Simulation summary

Compound  Symmetry  Case  Functional  Remark  Result  experiment
NbMnSb  P4/nmm, #129  -  N12  -  energy of formation -0.22 eV/atom  -
Na<sub>2</sub>FeSnSe<sub>4</sub>  I-4, #82  -  DFT-HSE06  not the ground state  largest spin moment on one atom 3.471 μB  -
Au<sub>5</sub>Zn  P-62m, #189  -  HSEsol  -  density of states within about 0.2 eV of the Fermi level 0.223 states/eV per atom  -
TiPtSe<sub>2</sub>Te<sub>2</sub>  P3m1, #156  -  rev-vdW-DF2  -  density of states within about 0.2 eV of the Fermi level 0.440 states/eV per atom  -
H5NCl2  Imm2  -  HLE17  -  mean electron mass 0.55 m_e  -
ZnCN<sub>2</sub>  R-3m, #166  ε_[1-100] = -2%, uniaxial  r2SCAN+rVV10  -  volume 10.4 Å³/atom  unstrained ZnCN2 (I-42d): volume 13.16 Å³/atom (293 K, diffraction)
V<sub>2</sub>Sn  I4/mmm, #139  -  WC  -  density of states within about 0.2 eV of the Fermi level 0.702 states/eV per atom; mean Fermi velocity 3.146 10⁵ m/s  -
RuPt<sub>3</sub>  P4/nmm, #129  -  DFT-r2SCAN  -  density of states within about 0.2 eV of the Fermi level 1.245 states/eV per atom  -